We ran DFT-PBEsol on Y2NiAlO6 (space group R-3) (-1% biaxial strain in the (0001) plane) and found that its volume per atom is 10 Å³/atom.
When AuAg2Bi2 (space group Cmce) (+2.4% biaxial strain in the (100) plane) is calculated with r²SCAN+D4, the computed band gap Eg is 0.0 eV.
When hexagonal CuGaS2 (space group P63/mmc, #194) is calculated with SevenNet-l3i5 (machine-learned potential), the formation energy from the elements is -0.4 eV per atom.
We ran GW (G0W0 from PBE) on WMoSe4 (space group P-6m2) and found that its computed lowest direct band-gap energy E_dir is 1.867 eV. Experimentally, WMoSe4 (alloy, P63/mmc) has a smallest direct gap of 1.6 eV (80 K, reflectance).
We ran r²SCAN+rVV10 on orthorhombic BN (space group Fmm2, #42) (+2.4% uniaxial strain along [100], other dimensions held) and found that its electron band mass is 0.47 m_0.
We ran r²SCAN+rVV10 on orthorhombic SbI4 (space group Imma, #74) (remark: doubtful: it includes the strain energy of another functional's geometry) and found that its formation energy from the elements is -0.5 eV per atom.
When cubic Li2CuSb (space group F-43m, #216) (+2% biaxial strain in the (001) plane) is calculated with DFT (r2SCAN), the computed lowest direct band-gap energy E_dir is 1.328 eV.
When Sn3GeO8 (space group Pmmm) is calculated with PBE0@PBE, the computed band gap Eg is 2.9 eV.
When trigonal ordered Ga0.5Al0.5N (space group P3m1, #156) (+1.5% uniaxial strain along [1-100]) is calculated with PET-OMat-S+D3(BJ) (machine-learned potential), the volume per atom is 11 Å³/atom.
When tetragonal ErNi2Si2 (space group I4/mmm, #139) (+1.5% biaxial strain in the (100) plane) is calculated with CHGNet 0.3.0 (machine-learned potential), the volume per atom is 15 Å³/atom. In experiments on unstrained ErNi2Si2 (I4/mmm), the volume is 14.84 Å³/atom (295 K, diffraction).
When tetragonal Co2NiGaN (space group P4/mmm, #123) is calculated with DFT-PBEsol, the net magnetic moment μ is 0.3 μB per atom.
When BaSrHfTiO6 (space group Pmmm) (+2% biaxial strain in the (100) plane, other dimensions held) is calculated with DFT-PBEsol, the electron band mass is 0.66 m_0.
When Ba2SnTiO6 (space group P4/mmm) is calculated with AM05+U, the volume per atom is 14 Å³/atom.
When rhombohedral BaTiO3 (space group R3m) is calculated with DFT-PBEsol, the computed lowest direct band-gap energy E_dir is 2.649 eV. In the lab, BaTiO3 (tetragonal, P4mm) shows a smallest direct gap of 3.13 eV (single crystal, 298 K, from k^2 extrapolation, optical absorption edge).
We ran PET-OMat-S (machine-learned potential) on FePb2TaO6 (space group Pmm2) and found that its volume per atom is 13 Å³/atom.
We ran r²SCAN+D3(BJ) on cubic LiMg2Ag (space group Fm-3m, #225) and found that its bulk modulus B is 52 GPa.
We ran DFT-PBE on rhombohedral ordered Mg0.5Zn0.5Se (space group R3m, #160) (remark: without LO-TO splitting) and found that its ω_max(Γ) is 282 cm-1.
We ran DFT-PBEsol on orthorhombic Co3PtPdNi (space group Pmm2, #25) and found that its D(E) averaged from about 0.2 eV below to about 0.2 eV above EF is 1.180 states/eV per atom, its spin polarization near EF is -72.68 % and its max. atomic spin moment ms is 1.823 Bohr magnetons.
We ran DFT-PBE on tetragonal HfZr2Ti2N5 (space group I4/mmm, #139) (+1.2% biaxial strain in the (110) plane) and found that its D(E) averaged from about 0.2 eV below to about 0.2 eV above EF is 0.420 states/eV per atom, its energy relative to the unstrained structure is 5.475 meV per atom and its average in-plane stress (tensile positive) is 6.617 GPa.
When MgCdS2 (space group P3m1) (-0.5% uniaxial strain along [1-100]) is calculated with HSE06@PBE, the computed lowest direct band-gap energy E_dir is 2.821 eV.
When rhombohedral GaBP2 (space group R3m, #160) (+1.6% biaxial strain in the (0001) plane) is calculated with DFT-PBE, the directional harmonic mean hole mass ⟨1/mh*⟩⁻¹ is 0.249 m_0, the energy relative to the unstrained structure is 5.675 meV per atom and the average in-plane stress (tensile positive) is 3.467 GPa.
We ran DFT-PBEsol on AuTe2I (space group Pmma) (-3% biaxial strain in the (010) plane) and found that its energy relative to the unstrained structure is 11.00 meV per atom and its average in-plane stress (tensile positive) is -2.034 GPa.
We ran GFN1-xTB (tight binding) on orthorhombic Mo3VS8 (space group Imm2, #44) (+0.5% uniaxial strain along [001]) (remark: doubtful: it relaxed to a cell whose proportions differ from the given one's by over 8%) and found that its D(E) averaged from about 0.4 eV below to about 0.4 eV above EF is 0.463 states/eV per atom, its energy relative to the unstrained structure is 0.172 meV per atom and its uniaxial stress (tension positive) is 0.588 GPa.
When tetragonal CaFCl (space group P4/nmm, #129) is calculated with DFT (LDA), the bulk modulus B is 71 GPa.
When tetragonal Hf2ZrSnSe8 (space group I-42m, #121) is calculated with DFT-PBE, the directional harmonic mean hole mass ⟨1/mh*⟩⁻¹ is 0.424 m_0.
When an isolated sheet of VSeTe is calculated with DFT (r2SCAN), the max. atomic spin moment ms is 1.213 Bohr magnetons.
When ZrN (space group P63/mmc) (-1% uniaxial strain along [0001]) is calculated with DFT-PBEsol (remark: doubtful), the avg. Fermi velocity vF is 4.767 10⁵ m/s.
We ran PBE0@PBE on monoclinic MoSTe (space group Cm, #8) (+3% uniaxial strain along [001]) and found that its computed band gap Eg is 1.5 eV.
When Mn2SiO4 (space group Fd-3m) (on the lattice of Co2SiO4) is calculated with DFT (LDA), the net magnetic moment μ is 1.3 μB per atom.
We ran DFT (r2SCAN) on orthorhombic GeVCSn (space group Pmm2, #25) and found that its D(E) averaged from about 0.2 eV below to about 0.2 eV above EF is 0.668 states/eV per atom and its avg. Fermi velocity vF is 3.706 10⁵ m/s.
When Y2Fe17C3 (space group R-3m) is calculated with DFT (r2SCAN) (remark: doubtful: it includes the strain energy of another functional's geometry), the formation energy from the elements is 0.0 eV per atom.
When tetragonal MnCoPd3Ni3 (space group P-4m2, #115) is calculated with DFT-PBE, the D(E) averaged from about 0.2 eV below to about 0.2 eV above EF is 1.101 states/eV per atom, the spin polarization near EF is -67.49 % and the max. atomic spin moment ms is 3.816 Bohr magnetons.